Simulation summary

PBE predicts that Sn2TiSiO8 in Immm has an incompressibility of 200 GPa.

PET-OMat-S+D3(BJ) (machine-learned potential) gives Ga9In2AlN12 in P31m, trigonal an incompressibility of 168 GPa.

MACE-MPA-0 (machine-learned potential) gives RuIr3Se8 in R-3, rhombohedral an incompressibility of 158 GPa.

r²SCAN+D3(BJ) predicts that ordered W0.5Mo0.5S2 in P-6m2, hexagonal has an incompressibility of 61 GPa.

PBEsol gives AlGaInScO6 in R3, rhombohedral an incompressibility of 199 GPa.

PET-OMat-S (machine-learned potential) gives ordered Sn0.5Si0.25Ge0.25S2 in C2, monoclinic an incompressibility of 15 GPa.

PET-OMAD-S (machine-learned potential) predicts that Zn5CdTeS2Se3 in Cm, monoclinic has an incompressibility of 61 GPa.

PET-OMat-S (machine-learned potential) predicts that Fe7MnNb2Ti2 in P3m1, trigonal has an incompressibility of 117 GPa.

PBE gives ordered PbMo0.5W0.5O4 in I-4, tetragonal an incompressibility of 65 GPa.

PET-OMAD-S (machine-learned potential) predicts that ordered GaP0.25Sb0.75 in Amm2, orthorhombic has an incompressibility of 54 GPa.

MACE-MPA-0 (machine-learned potential) gives Tc3Ni in Pm-3m an incompressibility of 310 GPa.

PET-OMat-S+D3(BJ) (machine-learned potential) predicts that Al2GaSc2InN6 in Cm, monoclinic has an incompressibility of 158 GPa.

PET-MAD-S 1.6 (machine-learned potential) predicts that ordered Hf0.5Zr0.5N in P-6m2, hexagonal has an incompressibility of 224 GPa.

Stillinger-Weber (force field) predicts that ordered HgS0.2Te0.8 in Imm2, orthorhombic has an incompressibility of 47 GPa.

GFN1-xTB (tight binding) gives Ti3CN2 in P-3m1 an incompressibility of 246 GPa.

PBEsol gives C in Fd-3m, cubic an incompressibility of 450 GPa. In the lab, C (Fd-3m) shows a bulk modulus of 442 GPa (cubic, 298 K).

PBEsol predicts that Ca2BaNSb in P4/mmm, tetragonal has an incompressibility of 52 GPa.

rev-vdW-DF2 predicts that rock-salt NaH has an incompressibility of 28 GPa. When it is measured, the bulk modulus is 19.4 GPa (powder, high-pressure X-ray diffraction).

PBEsol gives ZnBaOS in Cmcm, orthorhombic an incompressibility of 68 GPa.

PET-MAD-S 1.6 (machine-learned potential) predicts that TaNb3Ge2Se2 in C2 has an incompressibility of 158 GPa.

AM05 predicts that S in Pm-3m has an incompressibility of 93 GPa. In experiments on S (orthorhombic, Fddd), the bulk modulus is 7.7 GPa.

rigid-ion Morse (force field) gives ordered Mg0.5Zn0.5SiO3 in R3, rhombohedral an incompressibility of 216 GPa.

SevenNet-l3i5 (machine-learned potential) gives ordered In0.625Al0.25Ga0.125P0.375Sb0.625 in Pm, monoclinic an incompressibility of 46 GPa.

PET-OMAD-S (machine-learned potential) gives SnGeSeTe in R3m an incompressibility of 39 GPa.